DFT results

crystal; symmetry; system; measured; theory; remark; result
Al6WO12; No. 148; -; -; MS1; doubtful; electron effective mass m* 6.34 m0
α-cobalt metal; No. 194; -1% strain applied along the [1-100] axis; unstrained Co (P63/mmc): saturation moment per atom 1.72 μB (single crystal, Magnetization curves down to 2.4 K); mBEEF; doubtful: this method may have relaxed the cell to another structure than the given one; magnetic moment per atom 1.93 Bohr magnetons per atom
ZnSc2SeS3; No. 8; in the ZnGa2SeS3 lattice; -; HSE06; -; calculated band-gap energy 2.77 eV
Ti2WNi; No. 225; -; -; r2SCAN+rVV10; -; calculated band-gap energy 0.00 eV
LaAlSn2; P-3m1; -; -; GGA-PBEsol; -; density of electronic states g(E) within roughly 0.2 eV on either side of the Fermi level 0.422 states/eV per atom
MgMnPt2; Pmmm; +2.25% uniaxial strain along [110], other dimensions held; -; AM05; -; "density of electronic states g(E) within roughly 0.4 eV on either side of the Fermi level 0.363 states/eV per atom; largest atomic spin magnetic moment 3.845 μB"
TaWMoSi6; No. 42; -; -; GGA-PBEsol; without LO-TO splitting; top zone-centre optical mode 416 cm^-1
Ag2SnGeCl6; No. 146; -; -; r²SCAN; without LO-TO splitting; top zone-centre optical mode 292 cm^-1